Simulation summary

Experiment gives bulk Cd0.5Zn0.5Se (alloy, F-43m) a band gap of 2.1 eV (experimental value quoted from Adachi's 2009 compilation). According to HSE06@PBE, a (11-20)-oriented surface of ordered Cd0.5Zn0.5Se [#156] (4.1 Å film) has a theoretical energy gap of 3.30 eV.